Computed values

ReB2-type ruthenium diboride, +1% [0001] uniaxial strain / r²SCAN / atomic volume: 8.9 Å^3/atom; vs expt.: unstrained RuB2 (Pmmn): volume = 8.97 Å³/atom (diffraction)
MnCoIrSn (Pmmm) / r²SCAN (remark: doubtful: it relaxed to a cell whose proportions differ from the given one's by over 8%) / lowest Γ-point phonon frequency excluding acoustic modes (imaginary reported as negative): 92.17 cm^-1
In4PAs2Sb (R3m, rhombohedral) / GGA-PBEsol (remark: without LO-TO splitting) / highest phonon wavenumber at q = 0 (without LO–TO splitting): 302 cm^-1
Al6Mg2CaC6 (P-31m, trigonal) / HSE (remark: doubtful: it includes the strain energy of another functional's geometry) / mixing energy relative to MgAl2C2 and CaAl2C2 in the P-3m1 structure: 19.62 meV per atom
CrV7 (P-4m2, tetragonal) / GGA-PBEsol / longitudinal wave velocity of the polycrystalline aggregate: 6.054 km/s / isotropic aggregate V_S: 2.044 km/s / Debye temperature from elastic wave velocities: 294.8 K
GaMn2Ti (Fm-3m, cubic), in the unit cell of WMn2Ga / GGA-PBEsol (remark: without LO-TO splitting) / highest phonon wavenumber at q = 0 (without LO–TO splitting): 298 cm^-1
lead dichloride (P21/m, monoclinic), ε_biax = +1% in the (100) plane / GGA-PBEsol / strain energy E_s: 0.562 meV per atom / mean biaxial stress (tension positive): 0.305 GPa
PbZnAs2 (I-42d, tetragonal) / GGA-PBEsol / atomic volume: 26.3 Å^3/atom
SnC2N2Se2 (P-1, triclinic) / r2SCAN+rVV10 (remark: without LO-TO splitting) / highest phonon wavenumber at q = 0 (without LO–TO splitting): 2137 cm^-1
Mg2Ca2Sr2As3P (Cm, monoclinic) / r²SCAN / mean separation ⟨d⟩ between phosphorus and its 6 closest neighbors: 2.893 angstrom / mean separation ⟨d⟩ between arsenic and its 6 closest neighbors: 2.946 angstrom
Hf2GeS4Se2 (Cm, monoclinic), in the unit cell of Hf2ZrS4Se2 / SevenNet-0+D3(BJ) (machine-learned potential) (remark: without LO-TO splitting) / highest phonon wavenumber at q = 0 (without LO–TO splitting): 305 cm^-1
PtCaAs2O8 (C2/m, monoclinic), ε_biax = +1% in the (001) plane / HSE / computed E_g^dir: 3.457 eV / strain energy E_s: 1.158 meV per atom / mean biaxial stress (tension positive): 1.415 GPa
AlIn2Y2N5 (R-3m, rhombohedral), +1.5% shear, axes [0001] and [11-20] / optB88-vdW / computed E_g: 1.44 eV
Al2GaInP2Sb2 (P2, monoclinic), ε_biax = +2.4% in the (001) plane / GGA-PBEsol / strain energy E_s: 8.003 meV per atom / mean biaxial stress (tension positive): 2.036 GPa
Al4Ga2N5P (P3m1, trigonal), ε_biax = +2.25% in the (11-20) plane / HSEsol+SOC / atomic volume: 12.2 Å^3/atom
InSi5 (P4/mmm, tetragonal) / PET-OMAD-S (machine-learned potential) / stiffness matrix element C44: 5.94 GPa / Poisson's ratio (Voigt–Reuss–Hill average): 0.395
Ir2TaZr5 (P-4m2, tetragonal) / SevenNet-l3i5 (machine-learned potential) / atomic volume: 19.6 Å^3/atom
CsZnI3 (Cmc21), at 3 GPa / revM06 / computed E_g^dir: 5.578 eV
MgZn3Te4 (R3m) / WC / computed E_g^dir: 1.151 eV; vs expt.: MgZn3Te4 (alloy, F-43m): band gap = 2.4 eV (UV-vis-NIR transmittance)
SnSi5 (Imm2, orthorhombic), -4.5% [001] uniaxial strain, lateral dimensions fixed / r²SCAN / strain energy E_s: 20.96 meV per atom / uniaxial stress (+ tensile, − compressive): -6.808 GPa
AuCuPdTi (I-4m2, tetragonal) / revTPSS (remark: doubtful: it includes the strain energy of another functional's geometry) / formation energy per atom: -0.37 eV per atom
CaGa2P2O7 (R32) / SevenNet-l3i5 (machine-learned potential) / formation energy per atom: -2.00 eV per atom
ZrP (Fm-3m) / r²SCAN / incompressibility: 142 GPa
zirconium dialuminide (P6/mmm, hexagonal) / DFT-LDA / electronic DOS in a window of about ±0.2 eV centered on the Fermi energy: 0.381 states/eV per atom / average Fermi velocity: 6.446 10⁵ m/s
InCuAg2 (I4/mmm, tetragonal) / r²SCAN (remark: doubtful) / average Fermi velocity: 12.18 10⁵ m/s
2H-SiC (P63mc), -0.8% uniaxial strain along [1-100] / r²SCAN / lowest Γ-point phonon frequency excluding acoustic modes (imaginary reported as negative): 270.6 cm^-1 / Tr(κ_L)/3 at 300 K: 485.7 W/(m K) / lattice thermal conductivity perpendicular to the c axis at 300 K: 512.2 W/(m K) / c-axis lattice thermal conductivity at 300 K: 432.7 W/(m K) / orientation-averaged phonon thermal conductivity at 300 K for isotopically pure material: 550.7 W/(m K); vs expt.: unstrained SiC (4H, P63mc): thermal conductivity = 345 W/(m K) (single crystal, along c, 300 K, semi-insulating); unstrained SiC (6H, P63mc): thermal conductivity = 5 W/(cm K) (300 K), thermal conductivity = 4.9 W/(cm K) (in the basal plane, 298 K)
SnZnCuRu (F-43m, cubic) / r2SCAN+SOC / atomic volume: 14.8 Å^3/atom
hexagonal tungsten monocarbide (P-6m2, hexagonal), +2.25% shear, axes [0001] and [11-20] / GGA-PBEsol / electronic DOS in a window of about ±0.2 eV centered on the Fermi energy: 0.148 states/eV per atom / strain energy E_s: 5.236 meV per atom / shearing stress (τ): 7.232 GPa
hcp gold (P63/mmc, hexagonal), hexagonal close-packed starting structure / GAM / (ρλ)_ab: 8.702 10⁻¹⁶ Ω m² / ρ_0λ along c: 9.359 10⁻¹⁶ Ω m²
Pt6Te3Se (R3) / GGA-PBEsol / incompressibility: 124 GPa
YPd (Cmcm), +1.2% uniaxial strain along [010] / HSE03 / computed E_g: 0.00 eV
HgLi2SiS2Se2 (C2, monoclinic) / r²SCAN / average of the 4 shortest interatomic distances from the Li site: 2.470 angstrom